Calculated properties

cubic Laves phase TbAl₂
functional: r²SCAN
ħω_p (r²SCAN): 3.57 eV
r2SCAN square-wire resistivity ρ (w = 8 nm, T = 300 K): 70.3 μΩ cm
ρph(77 K) from Ziman's formula with r2SCAN: 6.07 μΩ cm
τ_Drude (300 K, r2SCAN): 8.6 fs
phonon-limited (1/ρ)(dρ/dT) at T = 300 K from r2SCAN: 0.376 % per K
resistivity ratio of the least conductive to the most conductive direction at the r2SCAN level: 1.00

Ni₃₄Zr₃O₄₀ (nickel zirconium oxide) [I4/mmm]
functional: r²SCAN+U
Λ50 (r2SCAN+U phonon BTE, 300 K): 141.7 nm
relative weight of four-phonon processes in the scattering of heat-conducting phonons at 300 K (r2SCAN+U Boltzmann transport): 5.2 %

Zn₂SbI [I4̄2d]
functional: r²SCAN
rigidity modulus: 15 GPa
modulus of elasticity in tension: 38 GPa

intermetallic Sc₃Ni₂Zn₉ [Immm]
functional: r²SCAN
V/N: 15.3 Å3/atom

Pr₂CF₂ [P3̄m1]
functional: r²SCAN+rVV10
density ρ: 6.40 g/cm³
energy relative to competing phases: -13 meV/atom

ordered Ge₀.₂₅Si₀.₇₅O₂ [P3₂21]
functional: HSE
net magnetic moment μ: 0.00 μ_B/atom

Sr₂NiWO₆ (strontium nickel tungsten oxide) [I4/m]
functional: HSE
remark: with a line 94% as strong at 315 cm⁻¹
frequency ω of the mode with the highest IR intensity at the HSE06 level: 620 cm-1

PbSnTe2 [P4/mmm]
functional: HSE
remark: without spin-orbit coupling
calculated E_gap: 0.28 eV

Co₂₁B₆Sb₂ [Fm3̄m]
functional: r²SCAN
V/N: 10.0 Å3/atom
lab value: volume = 10.25 Å³/atom (diffraction)

(110) intermetallic RuAl₃ surface [P4₂/mnm]
functional: r²SCAN
surface formation energy: 1.80 J m-2

Pd₁₃Te₂ (palladium telluride) [C2/m], (203̄) slab
functional: r²SCAN
surface formation energy: 1.19 J m-2

BaSiN₂ [Cmce]
functional: HSE
E_form: -1.23 eV atom⁻¹

CdMoO₂(PO₄) [P2₁/c]
functional: r²SCAN+rVV10
net magnetic moment μ: 0.00 μ_B/atom

(101̄4) ordered Mg₀.₅Zn₀.₅O surface [R3̄m]
functional: r²SCAN
ionization potential: 5.32 eV

GeS2 [Fdd2]
functional: r²SCAN
calculated E_gap: 2.79 eV
lab value: GeS2 (amorphous, glass): optical gap = 3.2 eV (approximate)

Na5AgI4 [I4/mmm]
functional: r²SCAN+rVV10
E_form: -1.08 eV atom⁻¹